orthorhombic As1 Bi1 Cd2 O6 (Cmc2_1, #36) by DD-r2SCANH with spin-orbit coupling => calculated E_gap 4.65 eV
hexagonal barium aluminate (P6_3, #173) by HSE06 => calculated E_gap 5.80 eV [experiment: optical gap = 6.5 eV (roughly, at 10 K, by ultraviolet excitation spectroscopy, on a powder)]
monoclinic sodium hexatitanate (Na2Ti6O13) (C2/m, #12) by an optimally tuned hybrid => calculated E_gap 5.12 eV [experiment: band gap = 3.5 eV (powder)]
orthorhombic O1 Pt1 Y3 (Cmcm, #63) by HSE06 => calculated E_gap 0.00 eV
orthorhombic In2 S1 Te2 (Imm2, #44) by r²SCAN => calculated E_gap 1.51 eV
orthorhombic Ba2 Ga1 Te5 Y1 (Cmc2_1, #36), start: r²SCAN by GW (G0W0 from r2SCAN) => calculated E_gap 1.48 eV [experiment: band gap = 1.08 eV (powder, diffuse reflectance)]
orthorhombic Ca1 O4 Rh2 (Pnma, #62) by r2SCANh => calculated E_gap 2.27 eV
orthorhombic Cs2 Te3 (Cmc2_1, #36) by an optimally tuned hybrid with spin-orbit coupling => calculated E_gap 1.40 eV